[HSE06] cubic perovskite ZnAgF3: electronic part of the relative permittivity (εel) = 2.64, refractive index n = 1.62, birefringence = 0.000, below-gap reflectance = 0.057, αel = 5.34 Å³ per formula unit
[r2SCAN+rVV10 and HSE06] MnMg4Te4S (I-4, No. 82): electronic part of the relative permittivity (εel) = 5.01, ε_ionic = 2.35, refractive index n = 2.24, birefringence = 0.002, below-gap reflectance = 0.146, αel = 41.6 Å³ per formula unit
[r2SCAN and r2SCAN+rVV10] ZnSr2SbN (P2_1/m, No. 11): electronic part of the relative permittivity (εel) = 8.14, ε_ionic = 8.56, refractive index n = 2.85, birefringence = 0.560, below-gap reflectance = 0.231, αel = 20.7 Å³ per formula unit
[r2SCAN and r2SCAN+rVV10] Ba2MgSb2 (Cmc21): electronic part of the relative permittivity (εel) = 8.66, ε_ionic = 6.19, refractive index n = 2.94, birefringence = 0.115, below-gap reflectance = 0.243, αel = 32.7 Å³ per formula unit
[r2SCAN+U and HSE06] CrLi2Cl4 (C2/m, No. 12): electronic part of the relative permittivity (εel) = 2.96, refractive index n = 1.72, birefringence = 0.065, below-gap reflectance = 0.070, αel = 13.1 Å³ per formula unit, highest longitudinal-optic (LO) polar mode frequency = 372 cm-1
[r²SCAN] raspite-type WPbO4: electronic part of the relative permittivity (εel) = 4.71, ε_ionic = 18.2, refractive index n = 2.17, birefringence = 0.052, below-gap reflectance = 0.136, αel = 12.0 Å³ per formula unit [measured: refractive index 2.3 (raspite, at 589 nm); WPbO4 (I41/a): electronic permittivity 4.3 (single crystal, in the basal plane, 293 K, infrared reflectivity oscillator fit); WPbO4 (stolzite, I41/a): size of the birefringence 0.08 (at 589 nm)]
[r²SCAN] anticotunnite Li2O: electronic part of the relative permittivity (εel) = 2.87, ε_ionic = 10.2, refractive index n = 1.69, birefringence = 0.012, below-gap reflectance = 0.066, αel = 2.08 Å³ per formula unit [measured: Li2O (Fm-3m): electronic permittivity 2.68 (infrared reflectivity), refractive index 1.644 (at 589 nm, handbook value)]
[r²SCAN] n = 3 Ruddlesden-Popper Ti3Ca4O10: electronic part of the relative permittivity (εel) = 5.07, ε_ionic = 190, refractive index n = 2.25, birefringence = 0.035, below-gap reflectance = 0.148, αel = 27.3 Å³ per formula unit
[r²SCAN] Pb3GeO5 (P2_1, No. 4): electronic part of the relative permittivity (εel) = 5.01, ε_ionic = 14.1, refractive index n = 2.24, birefringence = 0.102, below-gap reflectance = 0.146, αel = 21.2 Å³ per formula unit
[HSE06] Ca2NiIrO6 (P21/c): electronic part of the relative permittivity (εel) = 6.30, refractive index n = 2.51, birefringence = 0.068, below-gap reflectance = 0.185, αel = 17.3 Å³ per formula unit
[r2SCAN and r2SCAN+rVV10] orthorhombic PbCsBr3: electronic part of the relative permittivity (εel) = 3.77, ε_ionic = 7.77, refractive index n = 1.94, birefringence = 0.118, below-gap reflectance = 0.102, αel = 21.1 Å³ per formula unit
[r²SCAN] Pd3K2S4 (Fddd, No. 70): electronic part of the relative permittivity (εel) = 6.28, ε_ionic = 4.82, refractive index n = 2.51, birefringence = 0.458, below-gap reflectance = 0.184, αel = 32.2 Å³ per formula unit
[r2SCAN and r2SCAN+rVV10] GaNaTe2 (I4/mcm, No. 140): electronic part of the relative permittivity (εel) = 8.35, ε_ionic = 7.78, refractive index n = 2.89, birefringence = 0.478, below-gap reflectance = 0.236, αel = 19.2 Å³ per formula unit
[HSE06] InMnCuSe3 (Cm, No. 8): electronic part of the relative permittivity (εel) = 6.99, refractive index n = 2.64, birefringence = 0.050, below-gap reflectance = 0.204, αel = 23.2 Å³ per formula unit
[PBEsol+U] IrBa3NaO6 (R-3c, No. 167): electronic part of the relative permittivity (εel) = 6.94, ε_ionic = 10.5, refractive index n = 2.63, birefringence = 0.130, below-gap reflectance = 0.202, αel = 27.3 Å³ per formula unit
[HSE06] weberite-type CrMgAg2F7 (Imma, No. 74): electronic part of the relative permittivity (εel) = 2.46, refractive index n = 1.57, birefringence = 0.011, below-gap reflectance = 0.049, αel = 11.2 Å³ per formula unit